HSE06+D3(BJ) predicts that PtSnV2Se8 (C2/m) has a net magnetic moment μ of 0.22 μB per atom.
HSEsol predicts that La6GaSn2 (P-62m) has a DOS within ~0.2 eV of E_F of 0.837 states/eV per atom.
DFT (LDA) predicts that a 2D sheet of tungstenite (tungsten disulfide) (P6_3/mmc) (3-layer stack) has an E_vac − E_VBM of 5.11 eV. Experiment gives WS2 (R3m) an ionisation energy of 5.74 eV (film, 1 layer).
hybrid DFT (HSE06) gives Ra_Rb in tetragonal rubidium copper oxide RbCuO (I4/mmm) (1/12 substitution) (remark: doubtful) a net spin magnetisation per cell of 0.250 μ_B and a largest atomic spin magnetic moment of 0.010 μ_B.
DFT (PBEsol) gives Co_Ru in hexagonal yttrium ruthenium phosphide YRuP (P-62m) (1/9 substitution) a DOS within ~0.4 eV of E_F of 0.389 states/eV per atom.
rev-vdW-DF2 gives S_Te in tetragonal vanadium telluride V3Te2 (I4/mmm) (1/10 substitution) a DOS within ~0.4 eV of E_F of 0.748 states/eV per atom.
MACE-MPA-0 (machine-learned potential) gives N_S (site 5 of 10) in triclinic tantalum niobium molybdenum sulfide Ta2NbMo2S10 (P1) (1/20 substitution) (remark: doubtful: it includes the strain energy of another functional's geometry) a substitutional energy of 1.35 eV.
r2SCAN+D3(BJ) predicts that I_Se (next to 6 Bi) in triclinic Bi5SbSe2Te7 (P1) (1/4 substitution) has a length of lattice vector a of 4.327 Å, a cell parameter along the b axis of 11.68 Å, a lattice constant c of 11.44 Å, a mean distance between the dopant and its 6 nearest neighbours of 3.341 Å and a relative variation of the volume per atom of 1.931 %.
r2SCAN+SOC gives V_Zr^× (site 2 of 2) in hexagonal intermetallic ScHfZr6 (P-6m2) (24-atom simulation cell, with respect to the elemental phases) (remark: doubtful: it includes the strain energy of another functional's geometry) a formation enthalpy of 2.60 eV.
DFT (PBEsol) predicts that V_Ni^× (site 1 of 3) in monoclinic intermetallic Pt6PdNi8 (C2/m) (calculated in a cell of 30 atoms) has a DOS within ~0.4 eV of E_F of 1.483 states/eV per atom, a spin polarization near the Fermi level of -38.45 %, a net spin magnetisation per cell of 14.84 μ_B and a largest atomic spin magnetic moment of 0.745 μ_B.
hybrid DFT (HSE06) predicts that tetragonal intermetallic Ti3Ni2 (P4/mmm) (remark: doubtful: it includes the strain energy of another functional's geometry) has a formation energy from the elements of -0.22 eV atom⁻¹.
DSH predicts that Rh substituting for Si in SiN2 (Pa-3) (1 in 16) has a computed width of the largest electronic gap close to E_F of 3.780 eV, a computed energy of the lowest unoccupied state relative to the highest occupied state of 1.741 eV, a net spin magnetisation per cell of 1 μ_B and a largest atomic spin magnetic moment of 0.589 μ_B.